Calculated properties

monoclinic AgAuF6 (P2_1/c, no. 14); r2SCAN+rVV10; V/N 15.2 Å^3/atom
hexagonal Zr2FeNiSi2 (P-62m, no. 189), no spin; DFT-r2SCAN; ρ_calc 6.61 g/cm³; cohesion energy 5.72 eV/atom; DOS(E_F) 0.364 per eV per atom
triclinic Ni(OH)3 (P1, no. 1); r2SCAN+U+rVV10; formation enthalpy -1.03 eV/atom [observed: Ni(OH)3 (phase not stated): formation enthalpy -162.1 kcal/mol (298 K)]
LuO(NO3) (Aem2); r2SCAN+D3; V/N 11.8 Å^3/atom
Be(OH)2 (I-43m); r2SCAN+rVV10; ρ_calc 1.42 g/cm³; cohesion energy 4.62 eV/atom [observed: Be(OH)2 (P212121): density 1.909 g/cm³, cohesive energy 517.98 kcal/mol (single crystal, atomization enthalpy at 298.15 K)]
RbBaNbO4 (P-3m1); DFT-PBE; V/N 20.4 Å^3/atom
orthorhombic Y3FeO6 (Cmc2_1, no. 36); DFT-PBE; V/N 13.5 Å^3/atom
monoclinic K3LaF6 (P2_1/c, no. 14); DFT-PBE; V/N 20.9 Å^3/atom
zinc-blende GaSb; r2SCAN+rVV10; calculated lowest direct bandgap 0.51 eV [observed: band gap 0.7 eV (sphalerite)]
Fe4BP (I422); DFT-r2SCAN; magnetic moment per atom 1.52 Bohr magnetons per atom
orthorhombic PbCdIn2Te4 (I222, no. 23); r2SCAN+rVV10; ρ_calc 7.17 g/cm³; energy relative to the most stable decomposition products 97 meV atom⁻¹; cohesion energy 2.84 eV/atom; DOS(E_F) 0.03 per eV per atom
monoclinic Sr2BeP2 (P2_1/c, no. 14); r2SCAN+rVV10; formation enthalpy -1.06 eV/atom
triclinic Cs2Li2GeO4 (P-1, no. 2); DFT-r2SCAN; calculated lowest direct bandgap 4.48 eV
orthorhombic TaVO4 (P2_12_12, no. 18); r2SCAN+rVV10; formation enthalpy -2.96 eV/atom
rock-salt NaCl (Fm-3m); DFT-r2SCAN; V/N 22.0 Å^3/atom [observed: volume 22.42 Å³/atom (295 K, diffraction)]
monoclinic ordered SnSe0.75S0.25 (Pm, no. 6); HSE06+D3; calculated energy band gap 0.82 eV [observed: SnSe0.75S0.25 (alloy, Pnma): band gap 0.94 eV (300 K)]
monoclinic Cs4K2Ni2O7 (C2/m, no. 12); DFT-r2SCAN; magnetic moment per atom 0.00 Bohr magnetons per atom
orthorhombic CaRhSn2 (Cmcm, no. 63); DFT-PBE; V/N 22.8 Å^3/atom
cubic Ta3Co8Be3 (Fm-3m, no. 225), no spin; DFT-r2SCAN; formation enthalpy -0.11 eV/atom
NaCo2As2 (I4/mmm); DFT-r2SCAN; formation enthalpy -0.30 eV/atom
cubic GeP (Fm-3m, no. 225); r2SCAN+rVV10; ρ_calc 5.09 g/cm³; energy relative to the most stable decomposition products 141 meV atom⁻¹; cohesion energy 3.68 eV/atom; DOS(E_F) 0.26 per eV per atom [observed: GeP (tetragonal high-pressure phase (distorted NaCl), quenched, I4mm): density 4.9 g/cm³ (X-ray density)]
Hg2CdO2 (C2/m); r2SCAN+rVV10; magnetic moment per atom 0.00 Bohr magnetons per atom
Zn7Mn2O9 (Cm); r2SCAN+U; ρ_calc 5.41 g/cm³; energy relative to the most stable decomposition products 11 meV atom⁻¹
rhombohedral Ni3MnCl8 (R-3m, no. 166); r2SCAN+U; V/N 21.3 Å^3/atom